Calculated properties

compound & symmetry & case & measured & functional & remark & result \\
\hline
MgHgZn$_{2}$Te$_{4}$ & I$\bar{4}$2m, #121 & - & - & AK13 & - & directionally averaged hole effective mass (harmonic mean) 0.371 m0 \\
Zn$_{4}$Bi$_{2}$IBr & I$\bar{4}$, #82 & - & - & DFT-PBEsol & - & formation energy from the elements -0.13 eV/atom \\
TiRhNiAl & F$\bar{4}$3m, #216 & - & - & r²SCAN+rVV10 & - & mean atomic volume 13.3 Å3/atom \\
ordered In$_{1.5}$Al$_{0.5}$O$_{3}$ & R3, #146 & - & - & DFT (r2SCAN) & - & frequency of the lowest Γ-point optical mode (negative values denote imaginary frequencies) 138.3 cm-1 \\
Y2PtTe & R3m & - & - & DFT-PBEsol & - & formation energy from the elements -1.26 eV/atom \\
MnAu$_{5}$ & Cmmm, #65 & - & - & r²SCAN+SOC & - & average DOS within approximately ±0.2 eV of the Fermi level 0.344 states/eV per atom; largest atomic spin magnetic moment 4.291 Bohr magnetons; maximum on-site orbital magnetic moment (absolute value) 0.015 Bohr magnetons \\
TiSn$_{2}$Se$_{6}$ & C2/m, #12 & - & - & PBEsol+DMFT & - & max. long-lived d moment (PM state) 0.032 Bohr magnetons; highest instantaneous on-site magnetic moment of the d electrons 1.427 Bohr magnetons \\
Ba$_{2}$Bi$_{2}$O$_{2}$Se$_{3}$ & C2/m, #12 & - & - & DFT (r2SCAN) & doubtful & electron band mass 0.38 m0 \\
Cd$_{2}$SnSiAs$_{4}$ & I$\bar{4}$2m, #121 & +1.2% [100] uniaxial strain & - & BEEF-vdW & - & average DOS within approximately ±0.2 eV of the Fermi level 0.154 states/eV per atom; elastic strain energy 0.426 meV/atom; applied uniaxial stress (σ > 0 for tension) 0.462 GPa \\
TiRuPtAl & P4mm & - & - & DFT (r2SCAN) & - & density ρ 10.65 g/cc; average nearest-neighbor distance 2.641 angstrom; lattice parameter a 3.144 angstrom; length of lattice vector c 5.853 angstrom; mean distance d$_{avg}$ of the 14 nearest atoms from the Pt site 2.847 angstrom \\
CaB$_{2}$ZrS$_{3}$O$_{3}$ & P1, #1 & - & - & hybrid DFT (HSE06) & without LO-TO splitting & highest Γ-point phonon frequency 1290 cm-1 \\
Pt$_{6}$AgSb & Fm$\bar{3}$m, #225 & - & - & PET-OMat-S (machine-learned potential) & - & bulk modulus B 190 GPa \\
Ba$_{2}$LaNbO$_{6}$ & C2/m, #12 & - & - & SG4 & - & mean electronic dielectric constant ε$_{∞}$ 4.914; long-wavelength index of refraction (isotropic average) 2.217 \\
NbNi3 & P63/mmc & - & NbNi3 (Pmmn): volume 12.44 Å³/atom (diffraction) & DFT (r2SCAN) & - & mean atomic volume 12.0 Å3/atom \\
Rb$_{2}$LiAsF$_{6}$ & Fm$\bar{3}$m, #225 & - & - & GW (G₀W₀@PBE) & - & calculated VBM–CBM gap 7.35 eV \\
3R-GaSe & - & - & band gap 2.0 eV & HSE06+D3(BJ) & - & calculated VBM–CBM gap 1.86 eV \\